Calculated properties

- hexagonal BiSb in P63/mmc, No. 194: PET-OMat-S (machine-learned potential) formation energy 0.1 eV per atom
- tetragonal Ba3Si2 in P43212, No. 96: SevenNet-l3i5 (machine-learned potential) formation energy -0.3 eV per atom
- rock-salt SnSe: r2SCAN+rVV10 formation energy -0.5 eV per atom [experiment: SnSe (Pnma): formation enthalpy = -91 kJ/mol (298 K, thermochemical tables)]
- tetragonal AuLi3Br4 in I4/mmm, No. 139: PET-OMAD-S (machine-learned potential) formation energy -1.2 eV per atom
- tetragonal ordered Sr0.5Ca0.5ZrO3 in P4/mmm, No. 123: DFT (PBE) formation energy -3.2 eV per atom
- triclinic HfCuF6 in P-1, No. 2: DFT (PBEsol) formation energy -2.9 eV per atom
- orthorhombic PdCo3B2 in Fmm2, No. 42: WC (remark: doubtful: it includes the strain energy of another functional's geometry) formation energy -0.1 eV per atom
- trigonal Pb5C4Ge in P3m1, No. 156: PET-OMAD-S (machine-learned potential) formation energy 1.3 eV per atom
- orthorhombic Nb7HfN8 in Pmmm, No. 47: DFT (PBEsol) formation energy -1.3 eV per atom
- monoclinic SnHfS4 in C2/c, No. 15: PET-OMAD-S (machine-learned potential) formation energy -0.9 eV per atom
- rhombohedral BiSb3S6 in R3m, No. 160: DFT-LDA formation energy -0.4 eV per atom
- hexagonal ZnAgN in P63/mmc, No. 194: PET-OMat-S (machine-learned potential) formation energy 0.5 eV per atom